DFT results

Rb2AuF [No. 166] / DFT (r2SCAN) / enthalpy of formation: -1.53 eV atom⁻¹
MnFe3Al6 [No. 38] / AM05 / net magnetic moment μ: 0.20 Bohr magnetons per atom
ordered Cd0.4Hg0.6S [No. 160] / rev-vdW-DF2 (remark: doubtful: it includes the strain energy of another functional's geometry) / enthalpy of formation: -0.38 eV atom⁻¹
CaPdAlGe [No. 160] / DFT (r2SCAN) / calculated bandgap: 0.00 eV
calcium metavanadate [No. 12] / DFT-PBEsol / bulk modulus B: 24 GPa [expt.: bulk modulus 49.1 GPa (powder, high-pressure synchrotron X-ray diffraction)]
CaCrF6 [No. 166] / DFT (r2SCAN) (remark: doubtful: the run may have ended in a false, metastable or unconverged electronic or spin state) / lowest zone-center optical phonon frequency (negative if imaginary): -761.3 cm-1
CaFe2Si2 [No. 139], under uniaxial strain of +2% in the [100] direction / DFT (r2SCAN) / average DOS within approximately ±0.2 eV of the Fermi level: 0.458 states/eV per atom / near-EF spin polarization: 34.04 % / maximum local spin moment: 2.294 Bohr magnetons / E_strain: 1.414 meV per atom / uniaxial normal stress (compression negative): 1.546 GPa
AgTaCu2 [No. 187] / r2SCAN+SOC / cell volume per atom: 15.0 Å³/atom
NaCrTiS4 [No. 8], P = 5 GPa / DFT (r2SCAN) / cell volume per atom: 18.5 Å³/atom
ordered ZrSi0.5Ge0.5O4 [No. 119], biaxially strained by +2% in the (110) plane / DFT (r2SCAN) / cell volume per atom: 11.5 Å³/atom
pyrite-type silica / AM05 / lowest zone-center optical phonon frequency (negative if imaginary): 320.6 cm-1 / relative permittivity εr (electronic contribution, averaged over directions): 4.024 / zero-frequency electronic refractive index (directional average): 2.006 / birefringence (ne − no): 0.000 [expt.: SiO2 (quartz, P3121): refractive index 1.55 (visible range), size of the birefringence 0.009 (approximate value); SiO2 (α-quartz, P3121): electronic permittivity 2.4]
KRbMg3GeP4 [No. 3], uniaxial [001] strain of +2.4%, laterally clamped / DFT (LDA) / E_strain: 1.542 meV per atom / uniaxial normal stress (compression negative): 0.819 GPa